Simulation summary

We ran DFT-LDA on PbSrTi$_{2}$O$_{6}$ (P4mm) (remark: doubtful: it includes the strain energy of another functional's geometry) and found that its E$_{f}$ is -3.10 eV per atom. We ran Stillinger-Weber (force field) on Hg$_{2}$Zn$_{6}$S$_{7}$Se (P3m1) and found that its K$_{0}$ is 83 GPa. We ran HSE03 on a sheet of ZrSnS2Se2 (+2% uniaxial strain along a shortest lattice vector, other dimensions held) and found that its calculated band gap E$_{g}$ is 0.34 eV. We ran r²SCAN+rVV10 on PbCaZr$_{2}$O$_{6}$ (Cmmm) (remark: doubtful) and found that its conduction-band effective mass is 0.67 m₀. When B2NP (Pmm2) (at 1.5 GPa) is calculated with GFN1-xTB (tight binding) (remark: doubtful), the hole effective mass m$_{h}$* harmonically averaged over directions is 0.553 m₀. When Hg$_{2}$CrGe$_{2}$ (Imm2) is calculated with r²SCAN (remark: doubtful: it includes the strain energy of another functional's geometry), the E$_{f}$ is 0.32 eV per atom. When Ca$_{2}$AsH (P4/mmm) is calculated with PET-OMAD-S (machine-learned potential), the Hill-averaged shear modulus G$_{H}$ is 32.28 GPa, the Young's modulus (Voigt–Reuss–Hill average) is 78.95 GPa, the C11 is 97.50 GPa, the C12 is 32.21 GPa, the C13 is 17.16 GPa and the C33 is 99.61 GPa. When hexagonal molybdenum monophosphide (+3.6% equibiaxial strain in (0001)) is calculated with r²SCAN, the volume per atom is 15.2 Å^3/atom. As measured, unstrained MoP (P-6m2) has a volume of 14.35 Å³/atom (diffraction). We ran PET-OMat-S (machine-learned potential) on Zr6BSnSi (P-62m) and found that its Hill-averaged shear modulus G$_{H}$ is 64.14 GPa, its Young's modulus (Voigt–Reuss–Hill average) is 162.6 GPa, its highest Gamma-point phonon wavenumber of the calculated cell is 500.5 1/cm and its ΔE vs. P$\bar{6}$ order is 7.281 meV/atom. When a 2D slab of Sn$_{2}$PtS$_{4}$Se$_{2}$ (in-plane ε$_{xx}$ = ε$_{yy}$ = -1.6%) is calculated with GGA-PBE, the mean distance to the closest neighbouring atom is 2.493 Å, the out-of-plane distance between the outermost atoms is 3.062 Å, the d$_{min}$(Se–first shell) is 2.522 Å and the maximum distance from Se to its first-shell neighbors is 2.691 Å. We ran LAK on Hf$_{5}$NbN$_{6}$ (C2/m) and found that its near-Fermi-level density of states (DOS, window half-width ≈ 0.4 eV) is 0.262 states/eV per atom. We ran HSE06@PBE on InGa$_{5}$Al$_{2}$Se$_{8}$ (P3m1) (+3% equibiaxial strain in (0001)) and found that its calculated band gap E$_{g}$ is 0.91 eV. When SnGe$_{2}$SiO$_{8}$ (Pmmn) is calculated with r²SCAN, the volume per atom is 9.6 Å^3/atom. We ran GGA-PBE on Pb$_{2}$SnTiO$_{6}$ (P4mm) and found that its static dielectric constant is 57.9. As measured, Pb2SnTiO6 (alloy, P4mm) has a static permittivity of 941 (298 K, capacitance bridge). When NaLaTi$_{2}$O$_{6}$ (sodium lanthanum titanate) (I$\bar{4}$2m) is calculated with GGA-PBE, the volume per atom is 11.8 Å^3/atom. We ran GGA-PBE on Al$_{2}$AsSb (P3m1) (remark: doubtful: the gap is so narrow that the bands may be inverted) and found that its conduction-band effective mass is 0.09 m₀. When AgNO3 (R3m) (on the lattice of KNO3) is calculated with HSE06@PBE, the calculated direct band gap is 4.035 eV. When Sn$_{2}$GeSi$_{3}$N$_{8}$ (C2) is calculated with PET-OMat-S (machine-learned potential), the K$_{0}$ is 190 GPa. When LiTi$_{3}$O$_{4}$ (Cmmm) (at a pressure of 10 GPa) is calculated with r²SCAN, the volume per atom is 8.7 Å^3/atom. When Zr2S3Se (P3m1) is calculated with HSE, the calculated band gap E$_{g}$ is 1.16 eV. When AgNi$_{2}$Sb (R$\bar{3}$m) (at a pressure of 4.5 GPa) is calculated with GGA-PBEsol, the near-Fermi-level density of states (DOS, window half-width ≈ 0.2 eV) is 0.517 states/eV per atom. We ran revTPSS on HfTi$_{3}$C$_{2}$N$_{2}$ (Pmm2) (remark: doubtful: it includes the strain energy of another functional's geometry) and found that its E$_{f}$ is -1.44 eV per atom. We ran DFT-LDA on Heusler TiCo$_{2}$Mn (Fm$\bar{3}$m) (shear strain of +2.4% between the [110] and [001] directions) and found that its near-Fermi-level density of states (DOS, window half-width ≈ 0.2 eV) is 0.481 states/eV per atom, its avg. Fermi velocity v$_{F}$ is 2.974 10⁵ m/s, its spin polarization P close to the Fermi level is 64.32 % and its largest local magnetic moment (spin contribution) is 3.380 μ_B. When SnSi$_{3}$Ge$_{4}$ (Pmm2) (-1.5% equibiaxial strain in (001)) is calculated with PET-OMat-S (machine-learned potential), the strain energy per atom is 3.842 meV/atom and the direction-averaged in-plane stress σ$_{ip}$ (positive for tension) is -1.777 GPa.